PBE run on β-Sn finished: electronic density of states near the Fermi level (within about 0.2 eV) = 0.455 states/eV per atom, ⟨vF⟩ = 13.17 10⁵ m/s
PBE run on tetragonal PdNiSi4 (No. 123), at the lattice parameters of CoNiSi4 finished: electronic density of states near the Fermi level (within about 0.2 eV) = 0.269 states/eV per atom
PBEsol run on trigonal NbAlN2 (No. 156) finished: electronic density of states near the Fermi level (within about 0.2 eV) = 0.432 states/eV per atom, ⟨vF⟩ = 3.115 10⁵ m/s, polarization-averaged intraband plasma energy = 3.215 eV, basal-plane Drude plasma energy ħω_p = 3.258 eV, intraband plasma energy for polarisation parallel to the c axis = 3.126 eV, direction-averaged ρλ = 16.57 10⁻¹⁶ Ω m²
r2SCAN run on AlB2-type MgB2 finished: electronic density of states near the Fermi level (within about 0.2 eV) = 0.219 states/eV per atom, ⟨vF⟩ = 8.727 10⁵ m/s, shear modulus (VRH average) = 129.0 GPa, Young's modulus E in the Hill approximation = 302.3 GPa, elastic stiffness constant C11 = 455.1 GPa, elastic stiffness constant C12 = 40.58 GPa; vs experimental value: shear modulus 115.6 GPa (polycrystal, 295 K, resonant ultrasound spectroscopy), Young's modulus 272.5 GPa (ceramic, resonant ultrasound spectroscopy)
PBEsol run on trigonal TiWC (No. 156) finished: electronic density of states near the Fermi level (within about 0.2 eV) = 0.344 states/eV per atom, ⟨vF⟩ = 2.195 10⁵ m/s, shear modulus (VRH average) = 125.8 GPa, Young's modulus E in the Hill approximation = 324.4 GPa, elastic stiffness constant C11 = 476.1 GPa, elastic stiffness constant C12 = 170.6 GPa
r2SCAN run on rock salt TaC finished: electronic density of states near the Fermi level (within about 0.2 eV) = 0.302 states/eV per atom, ⟨vF⟩ = 10.00 10⁵ m/s, polarization-averaged intraband plasma energy = 8.432 eV, direction-averaged ρλ = 7.006 10⁻¹⁶ Ω m²; vs experimental value: plasma energy 7.9 eV (fit to optical phase data)
r2SCAN run on D022 TaAl3 finished: electronic density of states near the Fermi level (within about 0.2 eV) = 0.134 states/eV per atom
PBE+rVV10L run on rhombohedral ordered Ta0.4Nb0.6 (No. 166) finished: electronic density of states near the Fermi level (within about 0.2 eV) = 1.327 states/eV per atom